Computed values

Hf2Ni4ZnGa in P-3m1, -1.6% [1-100] uniaxial strain | r2SCAN | volume: 14.0 Å³ per atom
Si2C3 in Imm2, at 1 GPa | GFN1-xTB (tight binding) | volume: 10.4 Å³ per atom
Ba2MnNbO6 in Fm-3m, ferromagnetic (001) planes stacked antiferromagnetically | PBEsol | volume: 13.0 Å³ per atom
CdI2-type silicon disulfide | PBEsol+D3(BJ) | volume: 16.8 Å³ per atom; vs experiment: SiS2 (I-42d): volume = 21.34 Å³/atom (diffraction)